First-principles data

Sc3In2GaN6 [Pm], Zr substituting for Sc (site 3 of 3), 1 in 12 / DFT (LDA) / calculated largest energy gap near the Fermi level 0.932 eV / calculated energy separation between the highest filled and lowest empty states 0.000 eV
Li2BaCd2Ge2 [R-3m] / TM / density of states within about 0.2 eV of the Fermi energy 0.252 states/eV per atom
ordered K0.5Rb1.5TeBr4I2 [Pm] / DFT-r2SCAN / orientationally averaged effective hole mass (harmonic average) 1.199 m_e / alloy formation enthalpy from the C2/m parent compounds K2TeBr4I2 and Rb2TeBr4I2 1.057 meV atom⁻¹
6R-tantalum disulphide [R3m], Ti substituting for Ta (TiTa) (site 1 of 2), 1/8 substitution / rVV10 (remark: doubtful: the cells may differ in a second way, such as a distortion that only some of them made, so their differences needn't come from the stated change) / density of states within about 0.4 eV of the Fermi energy 0.525 states/eV per atom
In4NP3 [Amm2], neutral N monovacancy (VN), 32-atom supercell / DFT-HSE06 / calculated largest energy gap near the Fermi level 0.398 eV / calculated energy separation between the highest filled and lowest empty states 0.000 eV
NaSr3Sb2H(010) slab [Immm], t_film = 12.2 Å / DFT-PBEsol / VBM depth below vacuum 2.48 eV
Mg2Sc2MnS6 [C2/m] / DFT-PBEsol / polycrystalline shear modulus in the Voigt-Reuss-Hill approximation 41.62 GPa / Hill Young's modulus E_H 103.3 GPa / maximum spin magnetic moment on a single atom 4.232 Bohr magnetons / Poisson's ratio (Voigt–Reuss–Hill average) 0.241 / v_L (polycrystal) 6.267 km/s / transverse elastic wave velocity in the polycrystal 3.663 km/s
ZrCuGe [P4/nmm], Ni substituting for Cu (NiCu), 1/8 substitution / DFT-r2SCAN / lattice parameter along the a axis 3.824 angstrom / lattice parameter c 6.651 angstrom / average distance from the dopant site to its 12 nearest neighbors 2.701 angstrom / per-atom volume change ΔV/V_0 -0.391 %
Rb2KCoH6 [Fm-3m], Cs substituting for Rb (CsRb), 1/8 substitution / DFT-r2SCAN / lattice parameter along the a axis 8.400 angstrom / average distance from the dopant site to its 12 nearest neighbors 3.063 angstrom / per-atom volume change ΔV/V_0 1.454 %
ZrIr2Zn(110) slab [Fm-3m], t_film = 6.6 Å / HSE12+SOC / calculated energy gap 0.00 eV
lithium aluminum diselenide (LiAlSe2) [I-42d], neutral Al monovacancy (VAl), 32-atom supercell / PBEsol+D3(BJ) / calculated largest energy gap near the Fermi level 1.364 eV / calculated energy separation between the highest filled and lowest empty states 0.129 eV [measured: undoped LiAlSe2 (Pna21): band gap 3.6 eV (powder, optical band gap)]
Zr4TeSSe6 [Pm] / PET-OMAD-S+D3(BJ) (machine-learned potential) / formation energy per atom -1.30 eV/atom